DFT results

Calculations on Si substituting for Al in Rb2LiAlF6 (space group P-3m1) (1 in 6) with HSE06 yield a calculated width of the largest electronic gap close to EF of 8.816 eV and a calculated highest occupied to lowest unoccupied eigenvalue gap of 0.000 eV.
With HSE06, we obtain for a neutral Ti-on-Cr antisite in Cr3GaTiSe8 (space group R3m) (26-atom host supercell) (remark: doubtful) a calculated width of the largest electronic gap close to EF of 0.638 eV.
With rVV10, we obtain for Se replacing I (next to 1 Ca and 2 Cd) in CaCdI4 (space group C2/m) (1 out of 24) a calculated width of the largest electronic gap close to EF of 1.566 eV and a calculated highest occupied to lowest unoccupied eigenvalue gap of 0.209 eV.
Calculations on a neutral Na vacancy defect in NaSr3TaO6 (space group R-3c) (44-atom host supercell) with r2SCAN+D3(BJ)-ATM yield a calculated width of the largest electronic gap close to EF of 4.401 eV and a calculated highest occupied to lowest unoccupied eigenvalue gap of 0.000 eV.
Calculations on Li6S2Se (space group C2/m) with WC yield a calculated width of the largest electronic gap close to EF of 2.987 eV and a calculated highest occupied to lowest unoccupied eigenvalue gap of 2.987 eV.
With r²SCAN, we obtain for Te substituting for P (6-fold site) in KP (space group P212121) (1 in 16) a calculated width of the largest electronic gap close to EF of 0.618 eV and a calculated highest occupied to lowest unoccupied eigenvalue gap of 0.618 eV.
Calculations on Pb replacing Si (site 1 of 2) in SnSiGe2 (space group P-4m2) (1 out of 8) with HSE06 yield a calculated width of the largest electronic gap close to EF of 0.360 eV and a calculated highest occupied to lowest unoccupied eigenvalue gap of 0.360 eV.
Calculations on a neutral Mg vacancy defect (site 1 of 2) in Mg2HfSnO6 (space group R3) (40-atom host supercell) with HSE06 yield a calculated width of the largest electronic gap close to EF of 4.443 eV, a calculated highest occupied to lowest unoccupied eigenvalue gap of 0.251 eV, a total spin moment per cell of 2 μB and a largest atomic spin magnetic moment of 0.335 μB.
With WC, we obtain for Zn8S3Se5 (space group R3m) a calculated width of the largest electronic gap close to EF of 1.178 eV and a calculated highest occupied to lowest unoccupied eigenvalue gap of 1.178 eV.
Calculations on a neutral Cl vacancy defect in a sheet of CaPb2O2Cl2 (35-atom host supercell) with HSE06 yield a calculated width of the largest electronic gap close to EF of 2.612 eV, a calculated highest occupied to lowest unoccupied eigenvalue gap of 1.079 eV, a total spin moment per cell of 1 μB and a largest atomic spin magnetic moment of 0.096 μB.
With HSE06, we obtain for Bi replacing Te in Ag5PO4Te (space group P4/nmm) (1 out of 4) a calculated width of the largest electronic gap close to EF of 0.833 eV and a calculated highest occupied to lowest unoccupied eigenvalue gap of 0.000 eV.
Calculations on S replacing O (4-fold site) in K2Al2O3F2 (space group C2/m) (1 out of 12) with GGA-PBEsol yield a calculated width of the largest electronic gap close to EF of 3.857 eV and a calculated highest occupied to lowest unoccupied eigenvalue gap of 3.857 eV.
With HSE06, we obtain for a neutral Ge vacancy defect in Sn2GeSiO8 (space group P2/m) (48-atom host supercell) a calculated width of the largest electronic gap close to EF of 2.003 eV, a total spin moment per cell of 4 μB and a largest atomic spin magnetic moment of 0.698 μB.
With B1WC, we obtain for K2SrCd2O4 (space group C2/m) a calculated width of the largest electronic gap close to EF of 2.685 eV and a calculated highest occupied to lowest unoccupied eigenvalue gap of 2.685 eV.
Calculations on Ni replacing Rh in AcRhH6 (space group R-3m) (1 out of 4) with HSE06 yield a calculated width of the largest electronic gap close to EF of 2.328 eV and a calculated highest occupied to lowest unoccupied eigenvalue gap of 0.000 eV.
Calculations on HgZn2Te3 (space group C2) with HSE06 yield a calculated width of the largest electronic gap close to EF of 1.157 eV and a calculated highest occupied to lowest unoccupied eigenvalue gap of 1.157 eV.
Calculations on CaSiO3-walstromite with evGW0@r2SCAN yield a calculated width of the largest electronic gap close to EF of 7.682 eV and a calculated highest occupied to lowest unoccupied eigenvalue gap of 7.682 eV.
With GGA-PBEsol, we obtain for Sb replacing S (site 4 of 5) in 15R-ZnS (6.67% Sb-doped) (remark: doubtful: the moment doesn't fit the electron count, so bands are partly filled on this k-mesh) a calculated width of the largest electronic gap close to EF of 1.161 eV and a calculated highest occupied to lowest unoccupied eigenvalue gap of 0.000 eV. As measured, undoped ZnS (phase not stated) has a band gap of 3.7 eV (bulk).
Calculations on Ag2CdSnS4 (space group Pmn21) with r2SCANh yield a calculated width of the largest electronic gap close to EF of 1.405 eV and a calculated highest occupied to lowest unoccupied eigenvalue gap of 1.405 eV.
Calculations on chalcopyrite ZnSiP2 with DD-RSH-CAM yield a calculated width of the largest electronic gap close to EF of 2.022 eV and a calculated highest occupied to lowest unoccupied eigenvalue gap of 2.022 eV. Experimentally, it has a band gap of 2.13 eV (77 K, pseudodirect, possibly indirect or defect-related; E perpendicular to c, absorption).
With r2SCAN+D4, we obtain for a neutral Cd vacancy defect (site 5 of 5) in Cd5Zn2S4Se3 (space group R3m) (42-atom host supercell) (remark: doubtful: the moment doesn't fit the electron count, so bands are partly filled on this k-mesh) a calculated width of the largest electronic gap close to EF of 0.894 eV and a calculated highest occupied to lowest unoccupied eigenvalue gap of 0.000 eV.
Calculations on In2Ga2Al3Sb7 (space group P1) with HSE06 yield a calculated width of the largest electronic gap close to EF of 1.111 eV and a calculated highest occupied to lowest unoccupied eigenvalue gap of 1.111 eV.
With HSE06, we obtain for As replacing O (site 2 of 3) in Ca3MgO4 (space group Pmmm) (1 out of 16) a calculated width of the largest electronic gap close to EF of 2.172 eV, a calculated highest occupied to lowest unoccupied eigenvalue gap of 1.219 eV, a total spin moment per cell of 1 μB and a largest atomic spin magnetic moment of 0.478 μB.
Calculations on a neutral B-on-Hg antisite in HgB2SnO6 (space group R-3) (40-atom host supercell) with HSE06 yield a calculated width of the largest electronic gap close to EF of 3.248 eV and a calculated highest occupied to lowest unoccupied eigenvalue gap of 0.000 eV.
Calculations on Pt replacing Ag in AgIF6 (space group Fm-3m) (1 out of 4) with DD-r2SCANH (remark: doubtful) yield a calculated width of the largest electronic gap close to EF of 2.568 eV, a total spin moment per cell of 0.000 μB and a largest atomic spin magnetic moment of 0.000 μB.
With HSE06, we obtain for a neutral S-on-Mo antisite (next to 1 S, 1 Se and 4 Te) in Mo2SSeTe2 (space group Pm) (36-atom host supercell) (remark: doubtful) a calculated width of the largest electronic gap close to EF of 0.446 eV.
With BEEF-vdW, we obtain for a neutral S vacancy (site 3 of 6) in Cd2ZnS3 (space group Cm) (36-atom cell) a calculated width of the largest electronic gap close to EF of 1.377 eV and a calculated highest occupied to lowest unoccupied eigenvalue gap of 1.377 eV.
With GW (G0W0 from HSE06), we obtain for a neutral Br-on-Cl antisite in SrClBr (space group P4/nmm) (24-atom host supercell) a calculated width of the largest electronic gap close to EF of 6.526 eV and a calculated highest occupied to lowest unoccupied eigenvalue gap of 6.526 eV.
Calculations on wolframite-type GaTaO4 (space group P2/c) with GGA-PBEsol yield a calculated width of the largest electronic gap close to EF of 3.512 eV and a calculated highest occupied to lowest unoccupied eigenvalue gap of 3.512 eV. In the lab, it shows a band gap of 4.61 eV (powder, diffuse reflectance).
Calculations on Se replacing S in Sr2SnO2S2 (space group C2/m) (1 out of 8) with HSE06 yield a calculated width of the largest electronic gap close to EF of 3.324 eV and a calculated highest occupied to lowest unoccupied eigenvalue gap of 3.324 eV.
Calculations on Na replacing Cd in Cu2CdGeSSe3 (space group P1) (1 out of 5) with HSE06 yield a calculated width of the largest electronic gap close to EF of 1.201 eV and a calculated highest occupied to lowest unoccupied eigenvalue gap of 0.000 eV.
Calculations on In2Ga2PAs3 (space group Pm) with rSCAN yield a calculated width of the largest electronic gap close to EF of 0.493 eV and a calculated highest occupied to lowest unoccupied eigenvalue gap of 0.493 eV.